Calculated properties

Crystal	Space group	Case	Functional	Result	measured
Tl2TeS3	Pnma	Pb substituting for Tl, 1 in 8	HSE	computed maximum gap around the Fermi energy 0.531 eV; computed HOMO-LUMO energy gap ΔE_HL 0.000 eV	undoped Tl2TeS3 (Pnma): smallest direct gap = 1.61 eV (UV/Vis/NIR absorption)
wurtz-stannite Cu2ZnSiS4	-	Cd_Si defect, substitution level 1/4	optB88-vdW	computed maximum gap around the Fermi energy 1.267 eV; computed HOMO-LUMO energy gap ΔE_HL 0.000 eV	undoped Cu2ZnSiS4 (orthorhombic, wurtzite-derived, Pmn21): band gap = 2.94 eV
RbCl2F	P4/mmm, No. 123	V_Cl^0 defect, calculated in a cell of 32 atoms	DD-RSH-CAM	computed maximum gap around the Fermi energy 5.545 eV; computed HOMO-LUMO energy gap ΔE_HL 5.545 eV; total spin magnetic moment of the cell 1 Bohr magnetons; maximum local spin moment 0.568 Bohr magnetons	-
MgTiSiO5	P1, No. 1	-	HSE	computed maximum gap around the Fermi energy 4.544 eV; computed HOMO-LUMO energy gap ΔE_HL 4.544 eV	-
In2Al3P5	I-4m2	Sn substituting for P (next to 4 In), 1 in 25	HSE	computed maximum gap around the Fermi energy 1.403 eV; computed HOMO-LUMO energy gap ΔE_HL 0.000 eV; total spin magnetic moment of the cell 1 Bohr magnetons; maximum local spin moment 0.172 Bohr magnetons	-
MgCd2HgTe4	I-4, No. 82	I_Te defect, substitution level 1/16	HSE	computed maximum gap around the Fermi energy 1.419 eV; computed HOMO-LUMO energy gap ΔE_HL 0.000 eV	-
Mo2SSe3	Pmm2, No. 25	V_Se^0 defect (site 3 of 3), calculated in a cell of 48 atoms	HLE17	computed maximum gap around the Fermi energy 0.738 eV; computed HOMO-LUMO energy gap ΔE_HL 0.738 eV	-
AgAsS	Pnma	neutral S vacancy, 48-atom cell	SOGGA11-X	computed maximum gap around the Fermi energy 2.807 eV; computed HOMO-LUMO energy gap ΔE_HL 2.807 eV	-